{"formula": "GeBiGaSe4", "sg": "I-4m2, No. 119", "case": "at 4 GPa", "xc": "DFT (PBE)", "lattice constant a [angstrom]": 5.593, "cell length c [angstrom]": 10.62, "mass density [g/cc]": 6.674, "mean nearest-neighbor separation [angstrom]": 2.688, "shortest Ga–neighbor distance in the first coordination shell [angstrom]": 2.550, "longest center-to-vertex distance in the Ga coordination polyhedron [angstrom]": 2.804}
{"formula": "CoNiGeSi", "sg": "P21, No. 4", "case": "-1.2% uniaxial strain along [100]", "xc": "DFT (PBE)", "lattice constant a [angstrom]": 4.507, "unit-cell edge length b [angstrom]": 4.601, "cell length c [angstrom]": 4.604, "mass density [g/cc]": 7.597, "mean nearest-neighbor separation [angstrom]": 2.345, "shortest Co–neighbor distance in the first coordination shell [angstrom]": 2.310}
{"formula": "ordered PbS0.125Se0.875", "sg": "Amm2, No. 38", "xc": "rev-vdW-DF2", "ΔEf [eV per atom]": -0.57}
{"formula": "TaAl2", "sg": "Fm-3m", "xc": "PET-MAD-S 1.6 (machine-learned potential)", "mean atomic volume [Å3/atom]": 20.0}
{"formula": "Ca2BiH", "sg": "P-6m2, No. 187", "case": "at 6 GPa", "xc": "DFT (r2SCAN)", "directional harmonic mean hole mass ⟨1/mh*⟩⁻¹ [mₑ]": 0.960}
{"formula": "ordered Cd0.2Hg0.8S", "sg": "R3m, No. 160", "xc": "BLYP", "mean atomic volume [Å3/atom]": 28.7}
{"formula": "FePtNi6", "sg": "P4/mmm, No. 123", "xc": "DFT (PBEsol)", "lattice constant a [angstrom]": 3.550, "cell length c [angstrom]": 7.077, "mass density [g/cc]": 11.23, "mean nearest-neighbor separation [angstrom]": 2.467}
{"formula": "CsSnI2Br perovskite", "sg": "P4/mmm, No. 123", "xc": "r2SCAN+D3(BJ)", "ΔEf [eV per atom]": -1.35}
{"formula": "Na4IrO4", "sg": "I4/m, No. 87", "xc": "PET-OMAD-S (machine-learned potential)", "lowest optical-branch frequency at the BZ center (negative for an imaginary mode) [1/cm]": 151.8}
{"formula": "ordered Ga0.75Al0.25Te0.125Se0.875", "sg": "P3m1, No. 156", "case": "+1% biaxial strain in the (10-10) plane, other dimensions held", "xc": "r2SCAN+D3(BJ)", "theoretical minimum vertical band gap [eV]": 0.965}
{"formula": "ordered BaZr0.5Ti0.5O3", "sg": "P4/mmm, No. 123", "xc": "PBE0", "theoretical minimum vertical band gap [eV]": 4.587}
{"formula": "wurtzite GaN", "sg": "P63mc", "case": "+3.6% biaxial strain in the (0001) plane, other dimensions held", "xc": "Stillinger-Weber (force field)", "strain energy Es [meV atom⁻¹]": 43.93, "mean biaxial stress (tension positive) [GPa]": 16.02}
{"formula": "LuPt2Si2", "sg": "I4/mmm, No. 139", "xc": "DFT (PBEsol)", "lattice constant a [angstrom]": 4.102, "cell length c [angstrom]": 9.788, "mass density [g/cc]": 12.53, "mean nearest-neighbor separation [angstrom]": 2.507, "lab value": "a = 4.095, c = 9.939 Å (diffraction)"}
{"formula": "As2YB3N6", "sg": "P3m1, No. 156", "xc": "GFN1-xTB (tight binding)", "remark": "doubtful: it relaxed to a cell whose proportions differ from the given one's by over 8%", "near-Fermi-level density of states (DOS, window half-width ≈ 0.4 eV) [states/eV per atom]": 0.408}
{"formula": "AuB3O6", "sg": "C2, No. 5", "xc": "DFT (PBE)", "theoretical band-gap energy [eV]": 0.00}
{"formula": "CrPS4", "sg": "C2/m, No. 12", "case": "-1.5% biaxial strain in the (001) plane", "xc": "rev-vdW-DF2", "conduction-band effective mass [mₑ]": 1.14}
{"formula": "Ni2GeO4", "sg": "Fd-3m, No. 227", "case": "no spin", "xc": "DFT (PBEsol)", "lattice constant a [angstrom]": 8.192, "mass density [g/cc]": 6.139, "mean nearest-neighbor separation [angstrom]": 1.889, "lab value": "Ni2GeO4 (spinel, Fd-3m): a = 8.221 Å"}
{"formula": "cubic SrTiO3", "sg": "Pm-3m, No. 221", "xc": "LDA+U", "theoretical band-gap energy [eV]": 1.97, "lab value": "band gap = 3.26 eV (perovskite)"}
{"formula": "TiSn3O8", "sg": "Immm, No. 71", "case": "-3% uniaxial strain along [100]", "xc": "DFT (PBE)", "mean atomic volume [Å3/atom]": 12.0}
{"formula": "ordered GaTe0.5Se0.5", "sg": "R3m, No. 160", "case": "-1% biaxial strain in the (0001) plane", "xc": "DFT-LDA", "strain energy Es [meV atom⁻¹]": 1.626, "mean biaxial stress (tension positive) [GPa]": -1.016}
{"formula": "ordered Si0.5Ge2.5Sb4", "sg": "Pm, No. 6", "xc": "DFT (r2SCAN)", "near-Fermi-level density of states (DOS, window half-width ≈ 0.4 eV) [states/eV per atom]": 0.244}
{"formula": "TaSSe", "sg": "P-6m2, No. 187", "xc": "PBE+D3(BJ)", "near-Fermi-level density of states (DOS, window half-width ≈ 0.2 eV) [states/eV per atom]": 0.789}
{"formula": "CeNO4", "sg": "Cmcm, No. 63", "case": "+1.5% uniaxial strain along [100]", "xc": "MACE-MPA-0 (machine-learned potential)", "mean atomic volume [Å3/atom]": 17.4}
{"formula": "InSc3O6", "sg": "Cm, No. 8", "case": "+2.4% biaxial strain in the (010) plane", "xc": "DFT (PBE)", "mean atomic volume [Å3/atom]": 13.1}